DFT results

Calculations on Rh$_{4}$Si$_{5}$ (No. 11) with r²SCAN yield an atomic volume of 14 Å³/atom.

Calculations on Mo$_{2}$GaC MAX phase (compare: mixture) with GGA-PBE yield a PBE-optimized volume of 13.43 Å³/atom and a GGA-PBE formation energy E$_{form}$ of -0.130 eV atom⁻¹.

With the Bethe-Salpeter equation (on r2SCAN's bands, from HSE06's gap), we obtain for Cs$_{3}$Bi$_{2}$Cl$_{9}$ (No. 164) (gap: HSE06) an excitation energy of the lowest bright exciton (using the HSE06 band gap) of 3.29 eV.

Calculations on KTaSe$_{3}$ (No. 14) with r²SCAN yield a calculated energy gap of 0.2 eV.

Calculations on RbCaF$_{3}$ (No. 221) with r²SCAN yield a calculated minimum direct band gap of 7.57 eV. Experiment gives it a band gap of 10.9 eV.

With GGA-PBE, we obtain for CaNi4In (F-43m) an atomic volume of 15 Å³/atom.

Calculations on Sb2O3 (Fd-3m) with r²SCAN yield a high-frequency dielectric constant ε$_{∞}$ (r2SCAN) of 4.12.

With r2SCAN+rVV10, we obtain for CaNb2N4 (Pc) a density of 4.85 g cm⁻³, an energy relative to competing phases of 10 meV per atom and a cohesion energy of 6.25 eV atom⁻¹.